First-principles data

DFT (LDA) gives a Ge atom occupying an As lattice site in Ca2AsH (space group P4/mmm) (1 in 8) (remark: doubtful) a net spin moment of the cell of 0.325 μB and a largest spin moment on one atom of 0.059 μB.
DFT-PBEsol gives PbZr3O4F6 (space group Fm-3m) a hole mass (harmonic mean over directions) of 0.836 m_e.
DFT-r2SCAN gives Mn3Ir(0001) (space group P6_3/mmc) (4.0 Å film) (remark: doubtful) a surface energy of 2.77 J/m2.
SCAN gives hexagonal cadmium monosulfide(11-20) (10.5 Å film) an ionization potential of 6.35 eV. In experiments on CdS (P63mc), the ionisation energy is 7.21 eV.
MACE-MPA-0+D3(BJ) (machine-learned potential) predicts that a sheet of W3MoS6Se2 (space group Cm) (1 layer) has a formation energy of -0.78 eV/atom.
DFT-r2SCAN gives a 2D form of SnGeTe3Se a work function of 5.29 eV.
RPBE predicts that Zn5S3Se2(11-20) (space group R3m) (3.9 Å film) (remark: doubtful: it includes the strain energy of another functional's geometry) has a surface energy of 0.23 J/m2.
DFT-PBE predicts that Hg2ZnTeS2 (space group Imm2) has a density of 6.625 g/cm³, a mean distance to the nearest neighbour of 2.493 Å, a lattice constant a of 4.291 Å, a lattice constant b of 12.65 Å, a lattice constant c of 6.078 Å and a mean distance from Te to its 4 nearest neighbours of 2.748 Å.
DFT-PBEsol predicts that BiBa3N (space group P63/mmc) (remark: doubtful) has a computed widest gap near the Fermi level of 0.622 eV.
HSE06@PBE gives zinc-blende aluminum monophosphide(110) (space group F-43m) (11.7 Å film) a computed band gap of 2.01 eV. When bulk AlP (F-43m) is measured, the band gap is 2.4 eV (300 K).
HSE06@PBE gives the (11-20) surface of Pb2SSe (space group R-3m) (8.5 Å film) an electron affinity of 3.29 eV.
DFT-PBE predicts that neutral antisite Li on the Cu sublattice in LiCuO (space group Cmme) (24-atom cell) has a mean outward shift of the defect site's first shell of neighbours of -0.020 Å and a largest shift of a host atom of 0.195 Å.
PET-OMat-S (machine-learned potential) predicts that Ga4AlP4As(100) (space group Imm2) (7.8 Å film) has a surface energy of 0.72 J/m2.
DFT-PBE gives Al3PAs2(100) (space group I-4m2) (4.0 Å film) an ionization potential of 5.67 eV.
DFT (LDA) predicts that a (0001)-cut slab of Pt2Rh (about 14 Å thick ({111} on the underlying cubic axes), with Au for the outermost Pt) has a density of states within about 0.2 eV of the Fermi level of 1.598 states/eV per atom.
HSE06@PBE predicts that the (010) surface of MgZnO2 (space group Cm) (6.5 Å film) has a computed smallest direct gap of 3.877 eV. Experimentally, MgZnO2 (alloy, P63mc) has a band gap of 4.5 eV (film).